Compound  Symmetry  Case  Method  Remark  Result  experimental value
Ca2ZnO2Cl2  I4/mmm  -  MACE-MPA-0 (machine-learned potential)  -  C44 22.81 GPa; ν (Hill average) 0.303; isotropic aggregate VP 5.391 km s⁻¹; speed of sound (shear waves, polycrystal) 2.866 km s⁻¹; Debye temperature (elastic) 373.1 K  -
SnS  -  free-standing 2D crystal  DFT-r2SCAN  doubtful: it relaxed to a cell whose proportions differ from the given one's by over 8%  EA 3.08 eV  -
Au2Bi  P63/mmc  at 1.5 GPa  DFT-PBEsol  -  theoretical band-gap energy 0.00 eV  Au2Bi (phase not stated) at ambient pressure: band gap 0 eV (a metal, no gap)
4H-ZnS  P63mc  -3% biaxial strain in the (0001) plane  DFT-PBE  without LO-TO splitting  highest-frequency Γ mode without LO–TO splitting 338 cm^-1  unstrained ZnS (F-43m): highest zone-centre phonon 277 cm⁻¹ (Raman scattering at room temperature)
Ta2Si3C5  P3m1  -  LAK  -  electronic DOS in a window of about ±0.2 eV centered on the Fermi energy 0.167 states/eV per atom  -
NbMoAl6  P-6m2  -  DFT-PBE  -  electronic DOS in a window of about ±0.2 eV centered on the Fermi energy 0.648 states/eV per atom  -
WMo3S5Se3  Cm  +0.8% (100) biaxial strain  PBE+D3(BJ)  doubtful  electron effective mass 0.59 mₑ  -
InAlP2  P-4m2  [001] axis strained by +1%, remaining dimensions unchanged  WC  -  theoretical band-gap energy 1.48 eV  Al0.5In0.5P (alloy, F-43m): smallest direct gap 2.69 eV (film, 5 K)
Lu2AsN2  I4/mmm  under an applied pressure of 2 GPa  r²SCAN+rVV10  -  cell volume per atom 16.0 Å^3/atom  -
In2AsSb  P-4m2  under an applied pressure of 3 GPa  DFT-PBE  -  (V − V0)/V0 -5.989 %  -
ZrGeSiO6  P2  under an applied pressure of 5 GPa  DFT-r2SCAN  -  largest O–ligand distance in the first coordination shell 1.934 Å; (V − V0)/V0 -4.931 %  -
bcc Fe  Im-3m  -3.6% uniaxial strain along [001]  DFT-PBE  -  total magnetic moment per atom 2.07 Bohr magnetons per atom  unstrained Fe (Im-3m): saturation moment per atom 2.221 μB
Ag5CuSn2  Pmm2  -3% biaxial strain in the (001) plane  DFT-PBEsol  doubtful  total energy per atom referenced to zero strain 11.97 meV/atom  -
Mo  Fm-3m  -  DFT (LDA)  -  electronic DOS in a window of about ±0.2 eV centered on the Fermi energy 1.158 states/eV per atom; average electron speed at the Fermi level 5.837 10⁵ m/s  -
K2WO4  C2/m  -  DFT-r2SCAN  without LO-TO splitting  highest-frequency Γ mode without LO–TO splitting 942 cm^-1  highest zone-centre phonon 927 cm⁻¹ (powder, Raman spectroscopy)
Zn2PbSb  Pm  -  DFT-PBE  -  electronic DOS in a window of about ±0.2 eV centered on the Fermi energy 0.403 states/eV per atom; average electron speed at the Fermi level 9.362 10⁵ m/s  -
Sb2S3  -  free-standing 2D crystal, strained +1% along both in-plane axes  PW91  -  EA 4.86 eV  -
HfWO5  I4mm  -  DFT-PBE  -  theoretical smallest direct gap 1.597 eV  -
SbNiS3  C2/m  at 3 GPa  rVV10  -  largest S–ligand distance in the first coordination shell 2.557 Å; (V − V0)/V0 -4.366 %  -
FeCoPtNi  Pmmm  -1.6% (001) biaxial strain  PW91  -  cell volume per atom 12.3 Å^3/atom  -
Mg3ZnO4  Imm2  +2% uniaxial strain along [100], other dimensions held  rSCAN  -  theoretical smallest direct gap 3.188 eV  -
Ta2Nb2MoWN6  P-6  -  DFT (LDA)  -  theoretical band-gap energy 0.00 eV  -
CuSnO2  P4mm  +1% (001) biaxial strain  DFT (LDA)  -  electronic DOS in a window of about ±0.2 eV centered on the Fermi energy 0.426 states/eV per atom; average electron speed at the Fermi level 3.233 10⁵ m/s; total energy per atom referenced to zero strain 1.973 meV/atom; mean biaxial stress (tension positive) 1.771 GPa  -
HfZrVSe6  -  free-standing 2D crystal  DFT-PBE  -  average nearest-neighbour interatomic distance 2.589 Å; z_max − z_min of the atomic positions 3.161 Å; lattice parameter a 6.334 Å; average distance from the V site to its 6 nearest neighbors 2.564 Å  -